crystal  space group  system  experimental value  method  remark  ionisation energy [eV]
zinc-blende GaSb  F-43m  (110) surface, 8.8 Å film  ionisation energy 4.76 eV (single crystal, (110) face, photoelectric threshold)  PBE  -  4.5
CdZnSSe  R3m  (11-20) surface, 6.1 Å film  -  PBEsol  -  5.8
(0 1 0)-oriented ordered Hf₀.₅Zr₀.₅O₂ surface  Pc  thickness t = 5.0 Å  -  LDA  -  7.4
(11-20)-oriented CuPt-ordered InP₀.₅As₀.₅ surface  -  thickness t = 8.4 Å  -  PBEsol  -  5.1
vacancy-ordered double perovskite Cs2SnCl6  Fm-3m  (111) surface, 18.6 Å film  -  revPBE  -  6.8
ordered In₀.₅Ga₀.₅Se  -  neutral vacant Se site (Va_Se) (next to 3 In) in a sheet, +2% in-plane biaxial strain, 36-atom supercell  -  HSE06@PBE  doubtful  5.7
reidite (ZrSiO4)  I41/a  (001) surface, 8.0 Å film  -  HSE06@PBE  -  8.7
WSeTe  P6₃mc  isolated sheet, 3-layer stack  -  PBE+rVV10L  doubtful  5.3
HfO2  Pca21  (100) surface, 7.9 Å film  -  HSE06@PBE  -  8.3
argutite (GeO₂)  -  (0 0 1) slab, thickness t = 5.8 Å  -  PBE  -  8.1
(11-20)-oriented ordered In₀.₅Ga₀.₅As₀.₅Sb₀.₅ surface  R3m  thickness t = 4.4 Å  -  r2SCAN  -  5.3
2H-WS₂  P6₃/mmc  isolated sheet, 2-layer stack  WS2 (R3m): ionisation energy 5.74 eV (film, 1 layer)  r2SCAN+rVV10  -  5.6
ordered In₀.₅Al₀.₅S  -  isolated sheet  -  HSE06  doubtful  7.3
(11-20)-oriented ordered In₀.₄Al₀.₆As surface  R3m  thickness t = 6.2 Å  -  PBE  -  5.1
(1 1 0)-oriented rutile TiO₂ surface  P4₂/mnm  thickness t = 6.4 Å  ionisation energy 8 eV ((110) face)  LDA  -  7.8
(11-20)-oriented BiNaF₄ surface  R-3m  thickness t = 4.0 Å  -  HSE06@PBE  -  8.0
LiBGeO4  I-4  (100) surface, 6.8 Å film  -  PBEsol  -  5.8
(11-20)-oriented ordered Mg₀.₂Cd₀.₈Se₀.₆Te₀.₄ surface  R3m  thickness t = 8.8 Å  -  PBE  -  5.6
HfSnO4  P21/m  (010) surface, 3.5 Å film  -  HSE06@PBE  -  9.0
diaspore (HAlO₂)  Pnma  (0 1 0) slab, thickness t = 4.3 Å  -  PBEsol  -  8.5
(1 0 0)-oriented ordered Ga₀.₈Al₀.₂Bi surface  Imm2  thickness t = 9.0 Å  -  PBE  -  4.0
(1 1 0)-oriented V₂MgO₆ surface  C2/m  thickness t = 6.5 Å  -  PBE  -  7.5
GeSi2N4  P21/m  (010) surface, 7.4 Å film  -  PBE  -  5.8
(0 1 0)-oriented orthorhombic PbCsBr₃ surface  -  thickness t = 6.8 Å  PbCsBr3 (Pnma): ionisation energy 5.8 eV (film)  PBEsol  -  5.9